DFT results

IrCuAl2 (P4/mmm), pressure: 4 GPa | PET-MAD-S 1.6 (machine-learned potential) | volume: 13 Å³ per atom
4H-copper | DFT (PBE) | volume: 12 Å³ per atom [expt.: Cu (Fm-3m): volume = 11.58 Å³/atom (diffraction)]
TiRu2NiSi4 (Pm) | DFT (PBEsol) | volume: 13 Å³ per atom
MgSc4CdAl2 (R-3m), -2% (10-10) biaxial strain | DFT-LDA | volume: 19 Å³ per atom
CrTiCN (R3m), +2% biaxial strain in the (0001) plane | PET-OMat-S (machine-learned potential) (remark: not the ground state) | volume: 10 Å³ per atom
KRbCd2O3 (R-3m), pressure: 2 GPa | r2SCAN meta-GGA | volume: 24 Å³ per atom
MgZnSn2O6 (Pm) | PET-OMAD-S (machine-learned potential) | volume: 12 Å³ per atom
GeSiO4 (P21/c), -0.5% uniaxial strain along [010] | DFT (PBEsol) | volume: 9 Å³ per atom
MgSiSb2 (Pna21) | r2SCAN+D4 | volume: 30 Å³ per atom
GaBAsSb (R3m) | DFT-LDA | volume: 20 Å³ per atom
InAsOF5 (C2/m) | DFT (PBEsol) | volume: 15 Å³ per atom
Heusler MnNi2Sn | PET-OMat-S (machine-learned potential) | volume: 14 Å³ per atom [expt.: volume = 13.91 Å³/atom (diffraction)]
ZrHfN2 (P4/mmm) | MACE-MPA-0 (machine-learned potential) | volume: 12 Å³ per atom
MoCo2B4 (Immm), -1.5% (010) biaxial strain | DFT (PBEsol) | volume: 8 Å³ per atom [expt.: unstrained MoCo2B4 (Immm): volume = 8.34 Å³/atom (diffraction)]
MnRuPtNi5 (Immm) | PET-OMat-S (machine-learned potential) | volume: 12 Å³ per atom
cristobalite-type boron arsenate | rSCAN | volume: 11 Å³ per atom [expt.: volume = 11.26 Å³/atom (diffraction)]